Calculated properties

| formula | space group | case | functional | remark | result | experiment |
|---|---|---|---|---|---|---|
| Mo4S4SeTe3 | Cm | +1.6% biaxial strain in the (100) plane | PBE+D3(BJ) | - | volume 21 Å³/atom | - |
| Mn3Pd3AsP2 | P-62m | - | optB88-vdW | - | magnetic moment 1.2 μB/atom | - |
| LiInO2 | I41/amd | +1.2% biaxial strain in the (001) plane | DFT (PBEsol) | - | lowest optical phonon at the zone centre (negative if imaginary) 138.8 cm⁻¹; mean electronic relative permittivity 4.474; long-wavelength refractive index (mean over directions) 2.115; birefringence (extraordinary less ordinary index) -0.024 | - |
| zinc-blende GaAs | F-43m | +1.6% uniaxial strain along [110] | DFT (PBE) | without LO-TO splitting | highest zone-center phonon 250 cm-1 | unstrained GaAs (F-43m): highest zone-centre phonon 269.1 cm⁻¹ (polycrystal, 295 K, micro-Raman) |
| As1 S4 Ta1 | Cmmm, No. 65 | - | DFT (PBE) | - | volume 22 Å³/atom | - |
| Ba2RuTiO6 | P4/mmm | - | SevenNet-l3i5 (machine-learned potential) | - | shear modulus (Hill average) 82.24 GPa; Young's modulus (Hill average) 209.9 GPa; elastic constant C11 252.4 GPa; elastic constant C12 114.5 GPa; elastic constant C13 103.4 GPa; elastic constant C33 259.0 GPa | - |
| β-trisilicon tetranitride | - | initialized in the P63 phase | DFT (PBE) | - | static dielectric constant 8 | static permittivity 7.9 (β, ceramic, 298 K) |
| Ag2 O2 Pd1 | Immm, No. 71 | +3.6% biaxial (001) strain at constant perpendicular cell length | DFT (PBE) | - | mean distance to the nearest neighbour 2.193 Å; shortest distance from Pd to its first shell of neighbours 2.078 Å; longest distance from Pd to its first shell of neighbours 2.078 Å | - |
| In2 N4 Sc1 Y1 | Pm, No. 6 | (001) in-plane biaxial strain of -1.5% | LAK | - | computed band gap 1.9 eV | - |
| Al2 N4 Sc1 Y1 | Pmm2, No. 25 | Pmm2 configuration, 62% heteroatomic pairs | DFT (r2SCAN) | doubtful: it includes the strain energy of another functional's geometry | energy relative to the Pmm2 order with 46% unlike pairs 102.0 meV/atom | - |
| GaB3N3As | Cm | - | BLYP | doubtful | hole mass (harmonic mean over directions) 0.404 m_e | - |
| Fe3 Ru1 Si4 | R3, No. 146 | - | PET-OMat-S (machine-learned potential) | - | formation energy -0.5 eV/atom | - |
| lithium iron arsenide (LiFeAs) | P4/nmm, No. 129 | - | DFT (PBE) | - | magnetic moment 0.4 μB/atom | - |
| Ge1 O3 Sn1 | Amm2, No. 38 | P = 5 GPa | AM05 | - | volume 13 Å³/atom | - |
| Nb1 Ti1 | Pm$\bar{3}$m, No. 221 | - | DFT (PBEsol) | - | density of states within about 0.2 eV of the Fermi level 1.957 states/eV per atom; mean Fermi velocity 3.921 10⁵ m/s | - |
| Mo2 S7 Se1 W2 | - | free-standing 2D crystal, strained +2% along both in-plane axes | Stillinger-Weber (force field) | - | energy relative to the unstrained cell 9.741 meV/atom; mean in-plane stress, positive in tension 2.601 N/m | - |
| ZnGeN2 | P-6m2 | - | PBE+D3(BJ) | doubtful | lattice constant c 5.383 Å | - |
| titanium(I) fluoride (TiF) | P4$_{2}$/mmc, No. 131 | P = 10 GPa | DFT-LDA | - | density of states within about 0.2 eV of the Fermi level 0.996 states/eV per atom; mean Fermi velocity 2.657 10⁵ m/s | - |
| hafnium oxysulfide (HfOS) | P2$_{1}$3, No. 198 | - | DFT (PBE) | - | shear modulus (Hill average) 57.76 GPa; Young's modulus (Hill average) 152.0 GPa; elastic constant C11 214.6 GPa; elastic constant C12 99.37 GPa; elastic constant C44 57.86 GPa | - |
| WRu6 | I4/mmm | - | DFT (PBEsol) | - | density of states within about 0.2 eV of the Fermi level 1.038 states/eV per atom | - |
| Cd1 Mg2 O5 Zn2 | R3m, No. 160 | ε = +3% along [0001], all other strain components zero | hybrid DFT (HSE06) | - | computed smallest direct gap 1.997 eV | - |
| Nb1 S4 Ta1 | P$\bar{6}$m2, No. 187 | (0001) in-plane biaxial strain of +0.8% | rVV10 | - | strain normal to the (0001) plane -0.361 % | - |
| Mo1 S1 Se1 | P$\bar{6}$m2, No. 187 | - | PBE+D3(BJ) | without LO-TO splitting | highest zone-center phonon 455 cm-1 | Mo1 S1 Se1 (Janus 2H-type monolayer, P3m1): highest zone-centre phonon 444 cm⁻¹ (monolayer, 10 K, Raman) |
| CuAu-ordered CuInS2 | P-4m2 | -2% uniaxial strain along [100] | DFT (PBEsol) | - | lowest optical phonon at the zone centre (negative if imaginary) 58.28 cm⁻¹ | - |
| ZrMoSi2 | R-3m | - | PET-MAD-S 1.6 (machine-learned potential) | - | formation energy -0.3 eV/atom | - |
| Al1 As2 Ga1 | P$\bar{4}$m2, No. 115 | (001) in-plane biaxial strain of -3% | r²SCAN+D3(BJ) | - | energy relative to the unstrained cell 16.88 meV/atom; mean in-plane stress, positive in tension -4.120 GPa | - |
| tetragonal Mn2Sb | P4/nmm | +3% uniaxial strain along [001] | PET-OMat-S (machine-learned potential) | - | energy relative to the unstrained cell 6.677 meV/atom; uniaxial stress, positive in tension 3.994 GPa | - |
| TiSTe | - | sheet, +3% uniaxial strain along a shortest lattice vector, other dimensions held | DFT (PBE) | doubtful | density of states within about 0.2 eV of the Fermi level 0.303 states/eV per atom | - |
| As1 K1 Mg1 | P4/nmm, No. 129 | - | DFT (PBEsol) | doubtful | hole mass (harmonic mean over directions) 0.631 m_e | - |
| ZrMn4Al8 | I4/mmm | at 4 GPa | DFT (r2SCAN) | - | change in volume -2.379 % | - |
| Al1 As6 Ga5 | Pm, No. 6 | - | PET-OMat-S (machine-learned potential) | - | bulk modulus 61 GPa | - |
| Na2CaSnO4 | C2/m | - | DFT (PBEsol) | - | shortest distance from O to its first shell of neighbours 2.069 Å; longest distance from O to its first shell of neighbours 2.627 Å | - |